Calculated properties

Crystal	Space group	Case	Theory	Remark	net magnetic moment μ [μB/atom]	expt.
Co2NiCu2	R3m	-1.5% biaxial strain in the (0001) plane	LAK	-	0.9	-
rhombohedral YCo3	R-3m, No. 166	-1.6% biaxial strain parallel to (0001)	PBEsol	-	0.8	YCo3 (R-3m): net moment 0.45 μB/atom (by vibrating-sample magnetometry, on a powder)
trigonal W3VSe8	P3m1, No. 156	-	PBE	-	0.1	-
monoclinic Li2IrO3	C2/m, No. 12	under uniaxial strain of +3% in the [001] direction	vdW-DF-cx	-	0.2	-
tetragonal Sr2RuSnO6	P4/mmm, No. 123	at p = 8 GPa	r2SCAN	not the ground state; doubtful	0.2	-
LiDy4MnCd2	R-3m	-	PBE	-	2.7	-
tetragonal LaCo2As2	I4/mmm, No. 139	-	LDA	-	0.3	net moment 0.176 μB/atom (with 1.98 Co atoms per formula unit, at 10 K, from the magnetisation in a field, on a polycrystal)
Co3Ni	P-6m2	-	PBEsol	-	1.4	-
rhombohedral SbFeO3	R3m, No. 160	under uniaxial strain of +1.5% in the [1-100] direction	LDA	-	0.5	-
monoclinic Li2MnF5	C2/c, No. 15	under uniaxial strain of +1% in the [010] direction	TPSS	not the ground state	0.5	-
Bi2RuFeO6	R3	-1% biaxial strain in the (11-20) plane	PBEsol	-	0.4	-
MnVAs2Br2	Pm	-	PBEsol	-	0.7	-